Calculated properties

PBEsol gives yttrium orthoaluminate (I4/mcm) (remark: doubtful) a reciprocal of the direction-averaged inverse hole effective mass of 0.962 m₀. PBE predicts that WMoO6 (P4/n) (+0.5% biaxial strain in the (001) plane) has a reciprocal of the direction-averaged inverse hole effective mass of 2.341 m₀, an E_strained − E_unstrained of 0.106 meV atom⁻¹ and an average of the two in-plane principal stresses (tension taken as positive) of 0.576 GPa. LDA gives SnPbBr₄ (P4/nmm) a reciprocal of the direction-averaged inverse hole effective mass of 1.068 m₀. PBEsol predicts that ordered NaBr₀.₇₅Cl₀.₂₅ (Pm3̄m) (+1% biaxial strain in the (001) plane) has a reciprocal of the direction-averaged inverse hole effective mass of 1.018 m₀, an E_strained − E_unstrained of 0.335 meV atom⁻¹ and an average of the two in-plane principal stresses (tension taken as positive) of 0.506 GPa. PBE predicts that ordered Ge₀.₅Si₀.₅C (P4̄m2) (-2.25% biaxial strain in the (001) plane, other dimensions held) has a reciprocal of the direction-averaged inverse hole effective mass of 0.418 m₀, an E_strained − E_unstrained of 17.38 meV atom⁻¹ and an average of the two in-plane principal stresses (tension taken as positive) of -11.43 GPa. PBEsol predicts that ordered Sn₀.₅Si₀.₅Se₂ (C2) (-4.5% biaxial strain in the (010) plane, other dimensions held) (remark: doubtful) has a reciprocal of the direction-averaged inverse hole effective mass of 0.670 m₀. LDA gives ordered Mg₀.₂₅Cd₀.₂₅Zn₀.₅Te (Cm) a reciprocal of the direction-averaged inverse hole effective mass of 0.181 m₀. LDA predicts that ordered ScGa₀.₅Al₀.₅O₃ (R3) (remark: doubtful) has a reciprocal of the direction-averaged inverse hole effective mass of 1.118 m₀. PBE+D3(BJ) gives ordered AlP₀.₂₅As₀.₇₅ (Cm) (on the lattice of Ga4PAs3) a reciprocal of the direction-averaged inverse hole effective mass of 0.268 m₀. GFN1-xTB (tight binding) gives WMoS2Se2 (Pm) (+2% biaxial strain in the (001) plane) a reciprocal of the direction-averaged inverse hole effective mass of 0.623 m₀, an E_strained − E_unstrained of 8.516 meV atom⁻¹ and an average of the two in-plane principal stresses (tension taken as positive) of 3.614 GPa. revTPSS predicts that SnLi₂TeO₆ (R3) has a reciprocal of the direction-averaged inverse hole effective mass of 2.506 m₀. PBEsol gives HfAl₂SrO₆ (P4/mmm) (remark: doubtful) a reciprocal of the direction-averaged inverse hole effective mass of 0.830 m₀. PBE gives hafnium germanate (P4̄m2) (on the lattice of HfSnO4) a reciprocal of the direction-averaged inverse hole effective mass of 1.633 m₀. PBE predicts that SnHf₃O₈ (P4̄3m) (remark: doubtful) has a reciprocal of the direction-averaged inverse hole effective mass of 1.577 m₀. PBEsol gives SrSi6N8 (Imm2) (+3% shear strain between [001] and [100]) a reciprocal of the direction-averaged inverse hole effective mass of 1.446 m₀, an E_strained − E_unstrained of 3.873 meV atom⁻¹ and a τ_shear of 3.512 GPa. PBE+U gives Ge₂N₂O (Imm2) a reciprocal of the direction-averaged inverse hole effective mass of 1.299 m₀. PBE predicts that Cd₃S₂Se (P31m) has a reciprocal of the direction-averaged inverse hole effective mass of 0.284 m₀. PBE gives Zn2HfSnN4 (Pc) (at 4 GPa) (remark: doubtful) a reciprocal of the direction-averaged inverse hole effective mass of 0.513 m₀. GLLB-SC gives TiSiC₂ (P3m1) (-2.4% biaxial strain in the (0001) plane) a reciprocal of the direction-averaged inverse hole effective mass of 0.869 m₀. PBE+D3(BJ) predicts that ordered WS₀.₇₅Se₁.₂₅ (Cm) (+0.75% biaxial strain in the (100) plane) has a reciprocal of the direction-averaged inverse hole effective mass of 0.712 m₀, an E_strained − E_unstrained of 1.592 meV atom⁻¹ and an average of the two in-plane principal stresses (tension taken as positive) of 1.872 GPa. r2SCAN+D3(BJ) gives BiAuF₄ (Cmmm) (remark: doubtful) a reciprocal of the direction-averaged inverse hole effective mass of 2.748 m₀. PBEsol gives GeSi₂ (P3̄m1) (+2.4% uniaxial strain along [1-100], other dimensions held) a reciprocal of the direction-averaged inverse hole effective mass of 0.158 m₀, an E_strained − E_unstrained of 6.116 meV atom⁻¹ and a uniaxial stress (tension positive) of 3.928 GPa. PBE predicts that Cs2Sc2SO3 (R-3m) (remark: doubtful) has a reciprocal of the direction-averaged inverse hole effective mass of 1.884 m₀. GLLB-SC predicts that cuprite cuprous oxide has a reciprocal of the direction-averaged inverse hole effective mass of 0.664 m₀. Experimentally, it has a hole mass of 0.575 m_e (cuprite, time-resolved cyclotron resonance). LDA gives ordered Hf₀.₅Ti₀.₅Se₂ (Pc) (remark: doubtful: the gap is so narrow that the bands may be inverted) a reciprocal of the direction-averaged inverse hole effective mass of 0.366 m₀. PBE gives NbAg₃O₄ (C2/c) (remark: doubtful) a reciprocal of the direction-averaged inverse hole effective mass of 1.914 m₀. PBE gives ordered In₀.₂₅Ga₀.₇₅N (Pm) (+2% uniaxial strain along [010], other dimensions held) a reciprocal of the direction-averaged inverse hole effective mass of 0.280 m₀, an E_strained − E_unstrained of 4.114 meV atom⁻¹ and a uniaxial stress (tension positive) of 5.231 GPa. PBEsol+D3(BJ) predicts that Au₂AsPO₈ (C2) has a reciprocal of the direction-averaged inverse hole effective mass of 2.533 m₀. PBEsol predicts that MgHgSeTe (Pmm2) has a reciprocal of the direction-averaged inverse hole effective mass of 0.149 m₀. PBEsol gives cassiterite (tin dioxide) a reciprocal of the direction-averaged inverse hole effective mass of 1.368 m₀. PBEsol predicts that MoSeTe (P6̄m2) (+2.25% biaxial strain in the (0001) plane) (remark: doubtful: the gap is so narrow that the bands may be inverted) has a reciprocal of the direction-averaged inverse hole effective mass of 0.792 m₀. LDA predicts that ordered Zr₀.₂₅Hf₀.₇₅O₂ (P2/m) has a reciprocal of the direction-averaged inverse hole effective mass of 1.910 m₀, a polycrystalline shear modulus in the Voigt-Reuss-Hill approximation of 105.6 GPa, an isotropic Young's modulus in the Voigt–Reuss–Hill (VRH) scheme of 276.1 GPa, a Voigt-Reuss-Hill Poisson ratio ν_VRH of 0.307 and a longitudinal sound velocity v_l (polycrystalline) of 6.651 km s⁻¹.